Calculated properties

According to MACE-MPA-0 (machine-learned potential), rhombohedral K$_2$Li$_2$SrP$_2$ (space group R$\bar{3}$m) has a lowest zone-centre optic mode frequency (negative when imaginary) of 65.87 cm-1.

Experimentally, LaLuO3 (Pnma) has an optical gap of 5.6 eV (at an unstated temperature, on a single crystal). At the HSE06@PBE level, trigonal lanthanum lutetium oxide (LaLuO$_3$) (space group P3m1) (+1.5% uniaxial strain along [11-20]) shows a computed energy gap of 6.0 eV.

At the SevenNet-l3i5 (machine-learned potential) level, trigonal Ru$_3$Pt$_2$Ni (space group P3m1) shows an elastic stiffness constant C$_{44}$ of 59.50 GPa, a ν$_H$ of 0.382, a longitudinal sound speed in the polycrystalline material of 4.955 km/s, a polycrystalline shear wave velocity of 2.162 km/s and a Debye temperature derived from elastic moduli of 299.9 K.

At the HSE06 level, tetragonal MnPt$_2$Sb (space group I4/mmm) (on the lattice of MnRh2Sb) shows a total magnetic moment per atom of 1.1 μ_B/atom.

According to MACE-MPA-0 (machine-learned potential), cubic LiZrRhSn (space group F$\bar{4}$3m) has a lowest zone-centre optic mode frequency (negative when imaginary) of 165.2 cm-1.

According to PET-OMat-S (machine-learned potential), tetragonal TaMn$_4$Mo$_5$ (space group P4/mmm) has a heat of formation of 0.1 eV per atom.

At the SevenNet-l3i5 (machine-learned potential) level, tetragonal ordered In$_{0.5}$Al$_{0.5}$Te (space group I4/mcm) shows a heat of formation of -0.4 eV per atom.

According to GFN1-xTB (tight binding), monoclinic Si$_2$GeC$_3$ (space group Cm) (remark: doubtful: it includes the strain energy of another functional's geometry) has an energy measured from that of the Cm ordering with an unlike-pair fraction of 50% of 11.41 meV atom⁻¹.

At the evGW0@r2SCAN level, monoclinic CdIn$_4$Se$_7$ (space group C2/c) shows a computed energy gap of 1.1 eV.

At the r2SCAN level, rhombohedral BaGa$_2$Al$_2$O$_7$ (space group R32) shows a computed E$_g$ (direct) of 3.306 eV.

At the TASK level, MgMnW2O8 (space group P2, #3) (all spins aligned parallel) shows a total magnetic moment per atom of 0.4 μ_B/atom.

According to HSE12s, Gd2BiO2 (space group I4/mmm) (+1% biaxial strain in the (001) plane) has a DOS near E$_F$ (about ±0.2 eV) of 0.111 states/eV per atom, a spin polarization around the Fermi energy of -1.87 %, a highest spin moment of any atom of 6.958 μ_B, a ΔE vs. the undeformed cell of 2.423 meV atom⁻¹ and an avg. in-plane stress (+ = tension) of 1.794 GPa.

At the OFR2 level, hexagonal MgHf$_5$ (space group P$\bar{6}$2m) shows a mean atomic volume of 22 Å³ per atom.

At the PBEsol level, trigonal BaZnBiH (space group P3m1) shows a hole conductivity effective mass (directional harmonic mean) of 0.081 m_0.

According to PBEsol, NbRuCoPt (space group Pmmm) (+3% biaxial strain in the (001) plane) has a DOS near E$_F$ (about ±0.2 eV) of 0.919 states/eV per atom, a ⟨v$_F$⟩ of 3.181 10⁵ m/s, a ΔE vs. the undeformed cell of 33.50 meV atom⁻¹ and an avg. in-plane stress (+ = tension) of 12.25 GPa.

According to r2SCAN, tetragonal Hf$_4$ZrRh (space group P4/mmm) (-1% uniaxial strain along [001]) has a mean transverse strain ε$_{trans}$ of 0.356 %.

According to HSE06, rhombohedral Hf$_2$In$_2$C (space group R$\bar{3}$m) has a DOS near E$_F$ (about ±0.2 eV) of 0.287 states/eV per atom.

According to MS-B86bl, tetragonal CuAl$_2$SbSe$_2$ (space group I$\bar{4}$m2) has an average electron effective mass of 0.13 m_0.

According to LDA, tetragonal Hf$_5$Bi$_4$ (space group I4/m) (-1.6% biaxial strain in the (001) plane) has a computed energy gap of 0.0 eV.

At the WC level, trigonal Ca$_2$CdO$_3$ (space group P$\bar{3}$m1) shows a hole conductivity effective mass (directional harmonic mean) of 0.800 m_0.

At the PBEsol level, tetragonal CrPt$_3$ (space group I4/mmm) shows a ρ of 18.43 g/cm^3, a mean nearest-neighbour (NN) spacing of 2.712 Å, a unit-cell edge length a of 3.854 Å, a c-axis lattice parameter of 15.46 Å and a mean bond length between the Pt site and its 12 nearest neighbours of 2.728 Å.

At the LDA (VWN) level, tetragonal BaMgIn$_3$ (space group I$\bar{4}$m2) (+1.5% uniaxial strain along [100]) shows a DOS near E$_F$ (about ±0.2 eV) of 0.353 states/eV per atom.

At the MS1 level, cubic Mg$_6$TiO$_8$ (space group Fm$\bar{3}$m) (+2% uniaxial strain along [001], other dimensions held) shows a computed energy gap of 4.3 eV.

Measurements on unstrained SnTiO3 (R-3) find a band gap of 1.82 eV (powder, diffuse reflectance). At the LDA level, SnTiO3 (space group Amm2) (on the lattice of GeTiO3) shows a computed energy gap of 1.1 eV.